formula  space group  system  method  remark  result  experimental value
rhombohedral ScInN₂  R-3m  +3% uniaxial deformation along [0001], cell otherwise fixed  r²SCAN  -  hole mass (harmonic mean over directions) 0.438 m_e; energy relative to the unstrained cell 12.45 meV/atom; uniaxial stress, positive in tension 10.94 GPa  -
trigonal GaAlAsSb  P3m1  [1-100] axis strained uniaxially by +0.5%  r²SCAN  -  volume 26.0 Å³ per atom  -
W2S3Se  P-3m1  +1.2% biaxial strain in the (0001) plane  PBE+D3(BJ)  without LO-TO splitting  highest zone-center phonon frequency 427 cm⁻¹  -
monoclinic Y₃Sc₄N₇  Cm  -  HSE  -  calculated band gap 1.02 eV  -
Pt2Ni2GeSi3  Pm  -2.4% biaxial strain in the (010) plane  GGA-PBEsol  -  volume 13.5 Å³ per atom  -
high-temperature tetragonal NbPO₅  -  (001) in-plane biaxial strain of -2%  GGA-PBE  without LO-TO splitting  highest zone-center phonon frequency 1172 cm⁻¹  -
SiO2  P1  -  BKS (force field)  -  volume 17.6 Å³ per atom  volume 14.74 Å³/atom (diffraction)
monoclinic Zn₃N₂O₈  P2₁/c  -  MACE-MPA-0 (machine-learned potential)  -  bulk modulus 83 GPa  -